{"formula": "RbCu₄Te₃", "sg": "No. 123", "case": "+1.5% biaxial strain parallel to (001)", "xc": "GGA-PBEsol", "average volume per atom [Å³ per atom]": 23.2}
{"formula": "Pt₄Ni₄GeSi₇", "sg": "No. 6", "xc": "r2SCAN meta-GGA", "theoretical band gap [eV]": 0.00}
{"formula": "Cd₃MgSn₂O₈", "sg": "No. 6", "xc": "SevenNet-l3i5 (machine-learned potential)", "average volume per atom [Å³ per atom]": 12.8}
{"formula": "NaHgBr₂", "sg": "No. 166", "xc": "r2SCAN meta-GGA", "N(E) within ~0.2 eV of EF [states/eV per atom]": 0.993, "⟨vF⟩ [10⁵ m/s]": 1.789}
{"formula": "Cu₂InAlO₄", "sg": "No. 164", "xc": "B3LYP", "theoretical band gap [eV]": 2.40}
{"formula": "delafossite LaCuO2", "sg": "R-3m", "xc": "GGA-PBEsol", "E_form [eV/atom]": -2.42}
{"formula": "Si₂GeSn", "sg": "No. 160", "case": "ε_[0001] = -1%, uniaxial", "xc": "PET-MAD-S 1.6 (machine-learned potential)", "average volume per atom [Å³ per atom]": 24.0}
{"formula": "low cristobalite (silica)", "case": "-1% biaxial strain parallel to (100)", "xc": "Tersoff (force field)", "average volume per atom [Å³ per atom]": 15.1, "experimental value": "unstrained SiO2 (P41212): volume = 14.27 Å³/atom (diffraction)"}
{"formula": "gallium phosphate", "sg": "No. 62", "case": "constrained to the InPO₄ lattice", "xc": "DFT-LDA", "theoretical minimum direct band gap [eV]": 2.475, "experimental value": "unstrained GaPO4 (P3121): band gap = 7.1 eV"}
{"formula": "Pd₃Ru₂PtSi₃", "sg": "No. 38", "xc": "LAK", "N(E) within ~0.2 eV of EF [states/eV per atom]": 0.497}
{"formula": "SnGe₂Te₃", "sg": "No. 8", "xc": "GGA-PBE", "lattice parameter a [angstrom]": 19.01, "unit-cell edge length b [angstrom]": 4.318, "c [angstrom]": 4.512, "mass density [g/cc]": 5.914, "average nearest-neighbor distance [angstrom]": 2.896, "angle between the a and c axes of the conventional cell [degrees]": 101.3}
{"formula": "hafnium germanate", "sg": "No. 115", "xc": "HSE06 hybrid DFT", "theoretical band gap [eV]": 2.47}
{"formula": "HfTiSe4", "sg": "P21/m", "xc": "GGA-PBEsol", "Debye temperature from elastic wave velocities [K]": 253.6}
{"formula": "Hg₂TeS", "sg": "No. 166", "xc": "PET-OMat-S (machine-learned potential)", "average volume per atom [Å³ per atom]": 25.4}
{"formula": "cubic niobium nitride", "case": "under an applied pressure of 7.5 GPa", "xc": "GGA-PBE", "lattice parameter a [angstrom]": 4.389, "mass density [g/cc]": 8.402, "average nearest-neighbor distance [angstrom]": 2.194, "shortest N–X distance (X in the first shell) [angstrom]": 2.194, "maximum distance from N to its first-shell neighbors [angstrom]": 2.194, "ΔV/V0 [%]": -2.291, "experimental value": "NbN (NaCl type, Fm-3m) at ambient pressure: density = 8.371 g/cm³ (298 K, theoretical, from lattice constants); NbN (fcc, Fm-3m) at ambient pressure: a = 4.388 Å"}
{"formula": "WMo3S8", "sg": "Imm2", "case": "+1.6% biaxial strain in the (010) plane", "xc": "TPSS", "effective mass of electrons [m_e]": 0.63}
{"formula": "platinum silicide", "sg": "No. 198", "xc": "GGA-PBE", "N(E) within ~0.2 eV of EF [states/eV per atom]": 0.234}
{"formula": "Ru₃Rh", "sg": "No. 187", "xc": "PET-MAD-S 1.6 (machine-learned potential)", "elastic constant C44 [GPa]": 117.8, "Poisson's ratio (Hill)": 0.278, "polycrystalline longitudinal sound velocity [km/s]": 6.030, "speed of sound (shear waves, polycrystal) [km/s]": 3.343, "Debye temperature from elastic wave velocities [K]": 464.9}
{"formula": "NbWCO", "sg": "No. 51", "xc": "PET-MAD-S 1.6 (machine-learned potential)", "B0 [GPa]": 241}
{"formula": "AgCd₂AlO₄", "sg": "No. 10", "xc": "GGA-PBEsol", "remark": "doubtful", "N(E) within ~0.2 eV of EF [states/eV per atom]": 0.038}
{"formula": "CoPd₃Ni₂Si₃", "sg": "No. 119", "xc": "SevenNet-l3i5 (machine-learned potential)", "remark": "without LO-TO splitting", "maximum zone-center phonon frequency (no LO-TO splitting) [cm-1]": 276}
{"formula": "ScPb2NbO6", "sg": "Amm2", "case": "-0.5% biaxial strain in the (001) plane", "xc": "r2SCAN meta-GGA", "average volume per atom [Å³ per atom]": 13.9}
{"formula": "ScInN₂", "sg": "No. 123", "xc": "LAK", "remark": "without LO-TO splitting", "maximum zone-center phonon frequency (no LO-TO splitting) [cm-1]": 521}
{"formula": "FeF3", "sg": "Pm-3m", "case": "+1.6% biaxial strain in the (001) plane", "xc": "HSEsol", "total magnetic moment per atom [μB/atom]": 1.25}
{"formula": "rutile niobium dioxide", "sg": "No. 136", "xc": "DFT-LDA", "E_form [eV/atom]": -2.95, "experimental value": "formation enthalpy = -797 kJ/mol, or -2.75 eV/atom (rutile type)"}
{"formula": "TiHf₂VO₈", "sg": "No. 3", "xc": "RPBE", "maximum site-projected spin moment [μ_B]": 0.960}
{"formula": "GdPb₂Sn₃", "sg": "No. 113", "xc": "PBE+U", "total magnetic moment per atom [μB/atom]": 1.26}
{"formula": "Mn₂OS", "sg": "No. 11", "xc": "GGA-PBEsol", "lattice parameter a [angstrom]": 5.680, "unit-cell edge length b [angstrom]": 3.258, "c [angstrom]": 6.298, "mass density [g/cc]": 4.978, "average nearest-neighbor distance [angstrom]": 2.159, "angle between the a and c axes of the conventional cell [degrees]": 115.3}
{"formula": "Zn3SSe2", "sg": "I-4m2", "xc": "GGA-PBE", "E_form [eV/atom]": -0.73}
{"formula": "AgCuIn4", "sg": "I422", "case": "+3% uniaxial strain along [001]", "xc": "DFT-LDA", "average volume per atom [Å³ per atom]": 19.7}
{"formula": "titanium dioxide", "sg": "No. 227", "case": "+0.75% biaxial strain parallel to (001)", "xc": "GGA-PBE", "mean clamped-ion dielectric constant": 3.176, "n∞ (orientational average)": 1.782, "ne − no": -0.020, "experimental value": "unstrained TiO2 (phase not stated): refractive index = 2.9 (at 488 nm, 298 K); unstrained TiO2 (rutile, P42/mnm): electronic permittivity = 7.37 (weighted mean over directions), size of the birefringence = 0.287 (visible)"}
{"formula": "GeSi₅", "sg": "No. 36", "xc": "SevenNet-l3i5 (machine-learned potential)", "E_form [eV/atom]": 0.12}